When a zinc-for-copper substitution in Cu2 Lu1 O4 [I4₁/a] (1 in 8) is calculated with GGA-PBEsol, the unit-cell parameter a is 5.560 Å, the cell length c is 9.487 Å, the doped-site bond distance d_avg, averaged over the 4 nearest neighbours is 1.989 Å and the change in average atomic volume is 0.647 %.
When Si substituting for C (next to 3 Ti and 3 V) in Ti5V3C2N2 [Cm] (1 in 4) is calculated with r²SCAN, the mean density of states in a window of roughly ±0.4 eV centred on EF is 0.608 states/eV per atom.
We ran AK13 on S substituting for O in Ba3SiO [Pnma] (1 in 8) and found that its theoretical widest DOS gap near the Fermi level EF is 1.168 eV and its theoretical gap between the highest occupied and lowest unoccupied levels is 1.168 eV. Experiment gives undoped Ba3SiO (orthorhombic inverse perovskite, Pnma) a band gap of 0.62 eV (ceramic, 300 K, diffuse reflectance).
We ran HSE on NaHSe [Ama2] and found that its theoretical widest DOS gap near the Fermi level EF is 3.696 eV and its theoretical gap between the highest occupied and lowest unoccupied levels is 3.696 eV.
When a neutral hafnium vacancy in Hf2 N1 Ta1 Ti1 [P4/mmm] (40-atom cell, from the pure elements) is calculated with WC (remark: doubtful: it includes the strain energy of another functional's geometry), the formation energy E_f is 4.4 eV.
When an indium-for-silicon substitution in Ca1 Rh1 Si1 [P4/nmm] (1 in 8) is calculated with GGA-PBEsol, the mean density of states in a window of roughly ±0.4 eV centred on EF is 0.504 states/eV per atom.
We ran SOGGA on a titanium-for-tantalum substitution in Ni9 Sb2 Ta1 [P4/mmm] (1 in 4) and found that its substitutional energy is -0.6 eV.
When a silver-for-palladium substitution (7-fold site) in Pd8 Pt1 Sr3 [C2/m] (1 in 24) is calculated with PET-OMat-S (machine-learned potential), the substitutional energy is 0.2 eV.
We ran DFT-LDA on the Ba2 O4 V1 (001) surface [I4/mmm] (13.3 Å film) and found that its workfunction is 1.0 eV.
We ran r2SCAN+D3(BJ) on a nanosheet of Al1 Ge1 Te3 [P-31m] (1 layer) and found that its mh* (harmonic average over directions) is 0.235 m_e.
We ran DFT-LDA on a nanosheet of Hf1 Se1 Te1 [P-3m1] (1 layer) (remark: doubtful) and found that its workfunction is 5.0 eV.
We ran DFT-LDA on the N1 Ni2 Ti6 (100) surface [C2/m] (20.1 Å film) and found that its theoretical electronic band gap is 0.0 eV.
When a neutral Zn-on-Nb antisite in Nb2Rh9Zn [P4/mmm] (48-atom cell, from the pure elements) is calculated with N12 (remark: doubtful: it includes the strain energy of another functional's geometry), the formation energy E_f is 1.7 eV.
We ran r2SCAN+SOC on a copper-for-palladium substitution in Ba1 Ga6 Pd1 [P4/mmm] (1 in 4) and found that its mean density of states in a window of roughly ±0.4 eV centred on EF is 0.284 states/eV per atom.
We ran r2SCAN+SOC on a magnesium-for-titanium substitution in Al2 Cr1 Cu1 Pt2 Ti2 [P-4m2] (1 in 8) and found that its mean density of states in a window of roughly ±0.4 eV centred on EF is 0.507 states/eV per atom.
We ran DFT-LDA on Ba1 Hf2 Pb1 S8 Sr2 [Amm2] (remark: doubtful: it includes the strain energy of another functional's geometry) and found that its ΔEf is -1.7 eV atom⁻¹.